Crystal & Symmetry & System & observed & Method & Remark & Result \\
\hline
CMn2 & C2/m & spins 90° spiral & - & r2SCAN meta-GGA & doubtful & cell volume per atom 10 A^3/atom \\
SnGe2O6 & P-31m & - & - & r2SCAN meta-GGA & - & bulk modulus B 232 GPa \\
ordered AgAl0.5Ga0.5O2 & P2/m & - & - & DFT (PBEsol) & doubtful & directionally averaged hole effective mass (harmonic mean) 0.734 m₀ \\
SbSeCl & C2 & - & - & rVV10 & - & E_f -0.5 eV atom⁻¹ \\
Co5Ni3Pt2 & Amm2 & - & - & DFT (PBEsol) & - & near-Fermi-level density of states (DOS, window half-width ≈ 0.2 eV) 1.024 states/eV per atom; near-EF spin polarization -67.78 %; maximum local spin moment 1.811 μB \\
Hf3Ge4 & Cmcm & - & - & r2SCAN meta-GGA & - & cell volume per atom 18 A^3/atom \\
HfCo2P2 & I4/mmm & - & - & DFT (PBEsol) & - & cell volume per atom 12 A^3/atom \\
TaTi3C3 & Cmcm & - & - & HSE06 hybrid DFT & - & E_f -0.9 eV atom⁻¹ \\
PbRuNbLi & F-43m & - & - & DFT (PBEsol) & - & directionally averaged hole effective mass (harmonic mean) 0.616 m₀; arithmetic mean of the Voigt and Reuss shear moduli 56.80 GPa; Young's modulus (Voigt–Reuss–Hill average) 151.9 GPa; stiffness matrix element C11 211.5 GPa; stiffness matrix element C12 127.2 GPa \\
ordered In0.625Ga0.375Se0.875S0.125 & P3m1 & at 0.5 gigapascals & - & rev-vdW-DF2 & - & cell volume per atom 27 A^3/atom \\
ordered TiFeCoAl0.5Ga0.5 & P-4m2 & - & - & MACE-MPA-0 (machine-learned potential) & - & E_f -0.5 eV atom⁻¹ \\
Hf4Y3LaO14 & R-3m & - & - & HSE06 hybrid DFT & - & calculated VBM–CBM gap 5.2 eV \\
LaAuO2 & P2/c & - & - & optPBE-vdW & - & effective mass of electrons 0.52 m₀ \\
Pt6HfY & Cmmm & P4/mmm ordered phase & - & MACE-MPA-0 (machine-learned potential) & - & cell volume per atom 17 A^3/atom \\
ScYCs2Se4 & P-3m1 & - & - & SevenNet-l3i5 (machine-learned potential) & - & stiffness matrix element C44 16.39 GPa; Poisson's ratio (Voigt–Reuss–Hill average) 0.278; longitudinal wave speed cL in a polycrystal 3.483 km s⁻¹; isotropic aggregate VS 1.933 km s⁻¹; Debye characteristic temperature from elastic data 202.9 K \\
C16H11BrO & P21/c & at 2 gigapascals & C16H11BrO (P21/c) at ambient pressure: volume 10.64 Å³/atom (153 K, diffraction) & PET-OMat-S+D3(BJ) (machine-learned potential) & - & cell volume per atom 9 A^3/atom \\
BaCu2O2 & I41/amd & - & - & HSE06 hybrid DFT & - & calculated minimum direct band gap 2.680 eV \\
P3Cl14Br & I4/m & uniaxial strain ∥ [110]: -3%, transverse dimensions constant & - & DFT (PBEsol) & - & effective mass of electrons 0.57 m₀ \\
ordered WS1.75Te0.25 & P3m1 & - & - & GFN1-xTB (tight binding) & without LO-TO splitting & maximum zone-center phonon frequency (no LO-TO splitting) 450 1/cm \\
CsRbPdC2 & P3m1 & - & - & DFT (PBEsol) & - & arithmetic mean of the Voigt and Reuss shear moduli 13.44 GPa; Young's modulus (Voigt–Reuss–Hill average) 35.58 GPa; stiffness matrix element C11 33.54 GPa; stiffness matrix element C12 17.81 GPa; stiffness matrix element C13 11.13 GPa \\
NaSb & P21/c & - & - & DFT (PBEsol) & - & directionally averaged hole effective mass (harmonic mean) 0.640 m₀ \\
PtB & I41/amd & - & - & r2SCAN-L & - & near-Fermi-level density of states (DOS, window half-width ≈ 0.2 eV) 0.452 states/eV per atom \\
SrLi2GeSe4 & I-42m & at 0.5 gigapascals & - & r2SCAN meta-GGA & - & effective mass of electrons 0.39 m₀ \\
Cd2Zn2Se3Te & C2 & - & - & PET-MAD-S 1.6 (machine-learned potential) & - & cell volume per atom 27 A^3/atom \\